[PBE+U] Cu2O [Pn-3m], +1.5% uniaxial strain along [111]: mean atomic volume = 13.9 A^3/atom [measured: unstrained Cu2O (Pn-3m): volume = 12.97 Å³/atom (diffraction)]